DFT results

At the HSEsol level, the (110) facet of chalcopyrite copper indium diselenide in I-42d (8.2 Å thin film) shows a computed E$_{g}$ (direct) of 1.535 eV. Experiment gives bulk CuInSe2 (chalcopyrite, I-42d) a band gap of 1.01 eV (300 K).
According to PBE, the (010) surface of PtPdSi in C2/m (7.9 Å film) has an electron work function of 5.02 eV.
According to PBE+D3(BJ), a neutral gallium-site vacancy (site 2 of 3) in Ga$_{3}$InSe$_{4}$ in P3m1 (32-atom host supercell) has a computed widest band gap in the vicinity of the Fermi level of 0.458 eV and a computed energy gap between occupied and unoccupied states of 0.000 eV.
According to PBE, W substituting for Ti in HfTiSi4 in F222 (1 in 6) has a ΔE$_{sub}$ of 0.68 eV.
At the PET-OMAD-S (machine-learned potential) level, MoHfAs$_{2}$ in Imm2 (remark: without LO-TO splitting) shows an ω$_{max}$(Γ) of 270 1/cm.
At the PBE level, WC-type molybdenum mononitride in P-6m2 shows a V/N of 10.2 Å3/atom. In experiments on MoN (P63mc), the volume is 10.01 Å³/atom (diffraction).
At the PET-OMAD-S (machine-learned potential) level, In$_{2}$TeS$_{2}$ in Imm2 shows a bulk elastic modulus of 24 GPa.
At the PBE level, the (110) facet of zinc telluride (ZnTe) (6.4 Å thin film) shows a computed E$_{g}$ (direct) of 1.968 eV. Experiment gives bulk ZnTe (zincblende, F-43m) a band gap of 2.3 eV.
According to PBE, W$_{3}$Nb in Fm-3m has a V/N of 16.5 Å3/atom.
According to PET-OMat-S (machine-learned potential), Al$_{5}$GaAs$_{5}$P in Cm has a bulk elastic modulus of 75 GPa.
At the LDA level, a neutral Ti vacancy (next to 6 S) in Ti2Sn2S7Se in P3m1 (36-atom cell, from the pure elements) (remark: doubtful: it includes the strain energy of another functional's geometry) shows a defect formation energy of 5.51 eV.
At the PBE level, a (010) film of Pd3P (about 7 Å thick) shows a N(E) within ~0.2 eV of E$_{F}$ of 0.369 states/eV per atom.